crystal & space group & system & method & remark & result & experimental value \\
\hline
PdAg3 (100) & Pnnm, No. 58 & film 7.5 angstroms in thickness & PBE & - & WF 4.64 eV & - \\
B2 RuAl & Pm-3m & (110) surface, 6.3 Å film & PBE & doubtful: it includes the strain energy of another functional's geometry & specific surface energy 2.20 J/m2 & - \\
2H β-gallium(II) selenide & - & at a (0001) biaxial strain of +2.4% & PBEsol+D3(BJ) & - & calculated largest gap near E_F 0.235 eV; calculated energy of the lowest unoccupied state relative to the highest occupied state 0.235 eV & unstrained GaSe (P63/mmc): band gap 2.01 eV (295 K, photoluminescence peak) \\
SnGe2 & C2/m, No. 12 & - & PBE & - & formation energy from the elements 0.03 eV/atom & - \\
SrSi2 & R-3m & (11-20) surface, 5.8 Å film & PW91 & doubtful: it includes the strain energy of another functional's geometry & specific surface energy 0.81 J/m2 & - \\
SrCuNiAs2 & I-4m2, No. 119 & - & PBEsol & - & formation energy from the elements -0.60 eV/atom & - \\
TaWGe2Si2 (100) & C2/m, No. 12 & film 16.4 angstroms in thickness & PBE & - & WF 4.26 eV & - \\
ordered ZrSi0.5Ge0.5 & Pmn21, No. 31 & Ga atom occupying a Si lattice site, doped with 12.5% gallium & PBEsol & - & unit cell dimension a 3.820 Å; lattice constant b 7.016 Å; c 5.334 Å; ⟨d⟩ from the doped site to its 9 NNs 2.762 Å; change in cell volume per atom 0.436 % & - \\
WGe & P213, No. 198 & - & r2SCAN & - & formation energy from the elements 0.16 eV/atom & - \\
orthorhombic Ag3Sn (100) & - & film 4.8 angstroms in thickness & r2SCAN & - & electronic density of states near the Fermi level (within about 0.2 eV) 0.477 states/eV per atom & - \\
lithium hexafluoroaurate (10-10) & R-3, No. 148 & film 4.3 angstroms in thickness & PBEsol & - & average nearest-neighbor distance 1.828 Å; extent of the slab's atomic coordinates along the surface normal 3.927 Å; min. internuclear distance 1.441 Å & - \\
stishovite (silicon dioxide) & - & (110) surface, film 11.9 angstroms in thickness & r2SCAN & - & specific surface energy 1.41 J/m2 & SiO2 (phase not stated): mean surface energy 0.2577 J/m² (powder, filler surface in air, sum of dispersion and polar components, gravimetric wetting measurement) \\
LiZnN & - & (110) film, about 10 Å thick, with In for the outermost Li & rVV10 & - & E_vac − E_VBM 4.33 eV & - \\
Pb5S4Se & R-3m & (11-20) surface, 8.6 Å film & PBE & - & average nearest-neighbor distance 2.768 Å; extent of the slab's atomic coordinates along the surface normal 6.550 Å; min. internuclear distance 2.748 Å & - \\
NaLiZn3Te4 & P-43m & - & PBEsol & - & bulk modulus K 35 GPa & - \\
CoNi & R-3m, No. 166 & neutral missing Co atom, periodic cell with 32 atoms & r2SCAN & - & electronic density of states near the Fermi level (within about 0.4 eV) 1.014 states/eV per atom; spin polarization ratio near the Fermi energy -75.12 %; net spin magnetic moment per cell 39.06 μB; highest spin magnetic moment among all atomic sites 1.955 μB & - \\